Calculated properties

formula; space group; system; method; remark; result; expt.
ScFeF₈; Fm3̄m, #225; -; r²SCAN+U; -; net moment 0.70 μB per atom; -
Rb₂GeS₃; C2/m, #12; -; r²SCAN+rVV10; -; energy of formation -1.12 eV per atom; -
Cr₂OF₅; I4̄m2, #119; -; r²SCAN+U; the magnetic order is undecided; net moment 0.62 μB per atom; -
CuKC₂; P4₂/mmc, #131; -; Slack's formula on r²SCAN's elastic constants; -; lattice thermal conductivity at 300 K by Slack's formula 0.6 W/(m K); -
Pd3In; Pm-3m; -; DFT-PBE; -; "density 10.95 g/cm³; energy above competing phases 26 meV/atom; cohesive energy 3.79 eV/atom; states at Fermi level 0.86 per eV per atom"; -
UAsTe; I4/mmm, #139; -; DFT-r2SCAN; -; volume 26.0 Å³ per atom; volume 24.74 Å³/atom (diffraction)
BiIn₅Np₂; Pbam, #55; -; DFT-r2SCAN; -; energy of formation -0.40 eV per atom; -
MgBe4CN2; R-3m; -; DFT-r2SCAN; -; "density 2.86 g/cm³; energy above competing phases 11 meV/atom; cohesive energy 5.12 eV/atom"; -
Cd2F; P-3m1; -; DFT-HSE06; -; net moment 0.00 μB per atom; -
Fe₂LiF₇; I2₁2₁2₁, #24; -; r²SCAN+U; -; density 3.10 g/cm³; -
LiB₄AsS₃; Pm, #6; NSP calculation; DFT-r2SCAN; -; "density 2.71 g/cm³; cohesive energy 4.59 eV/atom"; -
NaCu2P; R-3m; -; DFT-HSE06; -; "calculated least direct gap 1.44 eV; density 3.30 g/cm³; energy above competing phases 65 meV/atom"; -
HfCs₂F₆; P3̄m1, #164; -; HSEsol; -; energy of formation -3.60 eV per atom; -
VTaO₄; C2/m, #12; -; DFT-r2SCAN; -; energy of formation -2.90 eV per atom; -
β-Ni2As2O7; C2/m; -; DFT-r2SCAN; -; "density 4.97 g/cm³; cohesive energy 4.45 eV/atom"; -
NdReB2O8; P-1; -; r²SCAN+rVV10; -; energy of formation -2.55 eV per atom; -
H₆O₂LiAlF₆; P3̄m1, #164; -; r²SCAN+rVV10; -; "density 1.62 g/cm³; energy above competing phases 41 meV/atom; cohesive energy 4.09 eV/atom"; -
RbAu; Pm-3m; -; r²SCAN+rVV10; -; "density 7.17 g/cm³; cohesive energy 2.56 eV/atom"; density 6.78 g/cm³ (CsCl type)
Li2Pd; P6/mmm; -; DFT-PBE; -; net moment 0.00 μB per atom; -
Co₂ZrSi₅; Cmmm, #65; -; DFT-PBE; -; net moment 0.07 μB per atom; -
TiNaF₄; P2₁/c, #14; -; r²SCAN+rVV10; -; net moment 0.00 μB per atom; -
hexagonal BaVS3; P63/mmc; -; DFT-r2SCAN; -; energy of formation -1.63 eV per atom; -
WF₃; Fd3̄m, #227; -; r²SCAN+U+rVV10; -; "density 4.73 g/cm³; energy above competing phases 61 meV/atom"; -
Rb2NaAgTe2; P-4m2; -; DFT-PBE; -; calculated band gap 1.16 eV; -
PbIr; P6/mmm, #191; -; DFT-r2SCAN; -; energy of formation 0.26 eV per atom; -
Co₂FeMnP₂; Pmn2₁, #31; -; DFT-PBE; -; volume 11.1 Å³ per atom; -
Ga₃CuBaN₄; Cm, #8; -; DFT-r2SCAN; -; energy of formation -0.39 eV per atom; -
C14 Laves phase Tc₂Sc; P6₃/mmc, #194; -; DFT-r2SCAN; -; energy of formation -0.33 eV per atom; -
FeNa₂O₄; Cmcm, #63; -; DFT-PBE; -; energy of formation -1.39 eV per atom; FeNa2O4 (phase not stated): formation enthalpy -251 kcal/mol
CuCl₂; C2/c, #15; -; r²SCAN+rVV10; -; calculated band gap 0.81 eV; -
Pb₈BeMn₈O₃₂B₇; P1, #1; -; r²SCAN+U; -; volume 12.3 Å³ per atom; -
Ni₃SrO₆; P2/m, #10; -; DFT-r2SCAN; -; "largest atomic moment 1.61 μB; magnetisation 0.00 T; lead of parallel spins over the best other order -7.4 meV per magnetic atom"; -